First-principles data

In2V2O7 in No. 227 / r2SCAN+U / magnetic moment: 0.2 μB per atom
ScFeGe2 in No. 55 / r2SCAN / formation energy: -0.5 eV/atom
Cu2CdCl4 in No. 121, temperature: 300 / Boltzmann equation in r2SCAN / mean phonon Γ/ω at room temperature (r2SCAN BTE): 22.52 %
tetragonal silver thiogallate / r2SCAN+rVV10 / theoretical Kane energy at the minimum direct band gap: 2.15 eV
Na2Ge(OH)6 (sodium hexahydroxogermanate) in No. 147 / r2SCAN+rVV10 / formation energy: -1.5 eV/atom
Fe3Si (triiron silicide) in No. 221 / r2SCAN / shear modulus of elasticity: 79 GPa / E-modulus: 206 GPa [expt.: Fe3Si (Fm-3m): shear modulus 88 GPa (experimental value quoted from Rausch and Kayser), Young's modulus 200 GPa (polycrystal, 293 K, flexural resonance)]
InAlTe3 in No. 9 / r2SCAN / largest eigenvalue of κ_lat (r2SCAN, phonon BTE, T = 300 K): 3.09 W/m·K
ordered Bi2Te1.5S1.5 in No. 8, temperature: 300 / r2SCAN+rVV10 / lattice thermal conductivity along the c axis at room temperature (BTE, r2SCAN): 1.81 W/m·K
HgP in R-3m / r2SCAN / volumetric mass density: 7.95 g/cm^3 / cohesive energy: 1.91 eV/atom
SrZn2P2 in No. 164, temperature: 300, grain: 20 / Boltzmann equation in PET-MAD, on a structure that the potential relaxed and DFT didn't / mean phonon thermal conductivity κph at room temperature and 20 nm grain size from the Boltzmann transport equation with a machine-learned interatomic potential: 3.02 W/m·K
GeSe (germanium selenide) in No. 63 / r2SCAN+D4 / mean atomic volume: 27 Å³/atom [expt.: GeSe (Pnma): volume 22.57 Å³/atom (diffraction)]
Y2Ge in No. 63 / r2SCAN+rVV10 / volumetric mass density: 5.28 g/cm^3 / E_compound − E_competing phases: 80 meV/atom / cohesive energy: 5.01 eV/atom / density of states at the Fermi level: 0.27 per eV per atom
NaCl-type gadolinium monotelluride / r2SCAN / magnetic moment: 0.0 μB per atom
RaVSe3 in Cmc21 / HSE06 / theoretical bandgap energy: 1.2 eV
TlP in F-43m, temperature: 300 / PBEsol / four-phonon scattering fraction for heat-carrying phonons at room temperature (BTE, PBEsol): 40.0 % / thermal-conductivity-weighted median phonon mean free path Λ50 at room temperature (Boltzmann transport, PBEsol): 666.4 nm
CsSn6Te8 in No. 147, (11-20)-oriented surface / r2SCAN+rVV10 / γ_surf: 0.3 J/m^2
TiW3N4 in No. 221 / r2SCAN / volumetric mass density: 13.57 g/cm^3 / E_compound − E_competing phases: 539 meV/atom / density of states at the Fermi level: 0.58 per eV per atom
Ni2MnTi3(PO4)6 in No. 146 / r2SCAN+U / shear modulus of elasticity: 59 GPa / E-modulus: 153 GPa
Nb6AlSb in No. 200, (211)-oriented surface / r2SCAN / γ_surf: 2.0 J/m^2
SrNb6O16 in No. 38 / r2SCAN / mean atomic volume: 13 Å³/atom
ordered PrTe0.5S0.5 in No. 160, (01-15)-oriented surface / r2SCAN+rVV10 / γ_surf: 0.9 J/m^2
LuWO4 in P2/c / r2SCAN+U / magnetic moment: 0.0 μB per atom
Ba4O3 in No. 166, (01-18)-oriented surface / r2SCAN+rVV10 / work function Φ: 2.6 eV
KInAl2Te4 in No. 97 / a calculation of effective masses (r2SCAN on HSE06's structure, without spin-orbit coupling) / electron effective mass for density of states calculations: 1.56 m_e / density of states effective mass of holes mdh: 6.51 m_e / average effective mass of holes: 1.51 m_e / smallest vertical gap to the next band up among states near the conduction band edge: 0.31 eV / electron effective mass in the lightest direction: 0.27 m_e / heaviest principal electron mass: 0.78 m_e